First-principles data

As2 In4 N1 P1 (Pm), uniaxial strain ∥ [010]: -2.4% / DFT-PBE / volume: 24.7 Å³/atom
rock-salt TaC (Fm-3m) / DFT-PBE / density of states within about 0.2 eV of the Fermi level: 0.321 states/eV per atom / mean Fermi velocity: 9.470 10⁵ m/s
4H-zinc monoselenide, +3.6% biaxial strain parallel to (0001) / PBE0@PBE / calculated band gap: 2.76 eV; vs experiment: unstrained ZnSe (zincblende, F-43m): band gap = 2.7 eV (298 K)
Zn2SSe (R3m) / PW91 / volume: 22.2 Å³/atom
C1 N5 Nb7 W1 (Amm2) / SevenNet-l3i5 (machine-learned potential) / shear modulus (Hill average): 91.07 GPa / Young's modulus (Hill average): 246.0 GPa / Poisson's ratio (Hill average): 0.350 / longitudinal speed of sound in a polycrystal: 6.670 km/s / transverse speed of sound in a polycrystal: 3.200 km/s / elastic Debye temperature: 465.1 K
Mg1 O2 Zn1 (P-3m1) / DFT-PBEsol / volume: 9.5 Å³/atom
CdAs2 (I4122), +3% biaxial strain in the (001) plane, other dimensions held / PBE0 / calculated band gap: 1.55 eV; vs experiment: unstrained CdAs2 (tetragonal, I4122): band gap = 1.0 eV
N2 Sc1 Y1 (P4/mmm), +3.6% shear deformation between [001] and [110] / WC / energy relative to the unstrained cell: 7.415 meV/atom / shear stress: 5.131 GPa
Mo1 N4 W2 Zr1 (P2/m) / DFT-PBEsol / volume: 10.4 Å³/atom
B1 lead monosulfide, +2.25% biaxial strain parallel to (001) / GW (G0W0 from PBE) / calculated band gap: 0.91 eV; vs experiment: unstrained PbS (Fm-3m): band gap = 0.41 eV (powder, diffuse reflectance)
Cl4 F2 Zr3, 2D form, uniaxial ΔL/L0 = -1.5% along the in-plane direction orthogonal to a shortest lattice vector / DFT-PBEsol / hole mass (harmonic mean over directions): 0.499 m_e / energy relative to the unstrained cell: 2.229 meV/atom / uniaxial stress, positive in tension: -1.439 N/m
Au1 Cl3 Cs1 Cu1 (Ama2) / PET-MAD-S 1.6 (machine-learned potential) / volume: 28.8 Å³/atom
Co1 Fe2 Ni1 (P4/mmm), +2% (001) biaxial strain, out-of-plane dimension fixed / DFT-PBEsol / net magnetic moment: 1.95 μB/atom
HfSi2 (Fddd) / DFT-PBEsol / bulk modulus: 148 GPa
NiCu (Pm-3m), at 12 GPa / DFT-r2SCAN / net magnetic moment: 0.13 μB/atom
As1 N1 Pb1 V1 (P3m1) / DFT (LDA) / net magnetic moment: 0.22 μB/atom